Within r²SCAN, SrCaScAgTe4 [P2/m] is found to have a volume of 30.8 Å³ per atom.

TiV2Ta3Ge3 [Amm2] was studied in optPBE-vdW, where its volume equals 15.9 Å³ per atom.

Ag4AlIn3Se8 [C2] was studied in PET-OMat-S (machine-learned potential), where its volume equals 28.0 Å³ per atom.

Within PET-OMat-S (machine-learned potential), Au12ZnCu3 [Im-3m] is found to have a volume of 16.6 Å³ per atom.

Cd4SSe3 [Amm2] was studied in Stillinger-Weber (force field), where its volume equals 26.9 Å³ per atom.

Within r²SCAN, Pt5In [C2/m] is found to have a volume of 15.9 Å³ per atom.

In the lab, Ni3Sn (Fm-3m) shows a volume of 13.37 Å³/atom (diffraction). Ni3Sn [I4/mmm] was studied in PET-OMat-S (machine-learned potential), where its volume equals 12.9 Å³ per atom.

Fe2Co2Pd4AsP3 [Fmm2] was studied in MACE-MPA-0 (machine-learned potential), where its volume equals 13.0 Å³ per atom.

Ti10BC5Si4 [P2/m] was studied in GGA-PBEsol, where its volume equals 12.3 Å³ per atom.

CdHg5Te6 [P31m] was studied in PET-OMAD-S (machine-learned potential), where its volume equals 34.6 Å³ per atom.

Within GGA-PBEsol, La3Cu [P4/mmm] is found to have a volume of 27.9 Å³ per atom.

Experiment gives V3B2 (P4/mbm) a volume of 10.02 Å³/atom (diffraction). V3B2 [Cmcm] was studied in GGA-PBEsol, where its volume equals 10.3 Å³ per atom.

Within BEEF-vdW, HfCoNiIn [F-43m] is found to have a volume of 15.6 Å³ per atom.

Within PET-MAD-S 1.6 (machine-learned potential), CsKSr2STe2 [Cm] is found to have a volume of 40.0 Å³ per atom.

FeNi6 [Immm] was studied in GGA-PBEsol, where its volume equals 10.5 Å³ per atom.

Within PET-OMat-S (machine-learned potential), Co4NiCu2 [C2/m] is found to have a volume of 11.1 Å³ per atom.

antiferroelectric NaCN was studied in PET-MAD-S 1.6 (machine-learned potential), where its volume equals 15.7 Å³ per atom.

MnFePd4Al8 [P2/m] was studied in PET-OMat-S (machine-learned potential), where its volume equals 15.1 Å³ per atom.

Within GGA-PBEsol, Cu2CrSiSe4 [Fmm2] is found to have a volume of 20.9 Å³ per atom.

Within PET-OMat-S (machine-learned potential), Pd12Al3Cd [Im-3m] is found to have a volume of 15.2 Å³ per atom.

In the lab, FePt (P4/mmm) shows a volume of 13.80 Å³/atom (diffraction). fct FePt was studied in MACE-MPA-0 (machine-learned potential), where its volume equals 14.1 Å³ per atom.

Within PBEsol+U, KUO3 [Pm-3m] is found to have a volume of 16.0 Å³ per atom.

Within GGA-PBEsol, PdAg2GaF6 [P-1] is found to have a volume of 13.1 Å³ per atom.

Within GGA-PBEsol, MoPt3 [I4/mmm] is found to have a volume of 14.9 Å³ per atom.

La6CN2 [P-1] was studied in MACE-MPA-0 (machine-learned potential) (remark: doubtful), where its volume equals 26.6 Å³ per atom.

LaRhNiGa2 [P4/nmm] was studied in r²SCAN, where its volume equals 18.0 Å³ per atom.

Experimentally, PtSe2 (P-3m1) has a volume of 20.18 Å³/atom (diffraction). Within HISS, PtSe2 [Pa-3] is found to have a volume of 19.1 Å³ per atom.

Be3HgS4 [P-43m] was studied in SCAN0, where its volume equals 16.7 Å³ per atom.

IrCuO3 [C2/m] was studied in SevenNet-l3i5 (machine-learned potential) (remark: doubtful: it relaxed to a cell whose proportions differ from the given one's by over 8%), where its volume equals 11.7 Å³ per atom.

Within HSE06+D3, BaPbO2 [Pmc2_1] is found to have a volume of 19.6 Å³ per atom.

Within GGA-PBEsol, Zr6Ru2PtSi6 [Immm] is found to have a volume of 16.5 Å³ per atom.

Within GGA-PBEsol, V2Pd3Au3 [Fmmm] is found to have a volume of 15.3 Å³ per atom.